Simulation summary

In the lab, CaTa4O11 (P6322) shows a band gap of 4.5 eV (optical transmission). At the DD-r2SCANH with spin-orbit coupling level, calciotantite (CaTa4O11) shows a computed band gap of 5.66 eV.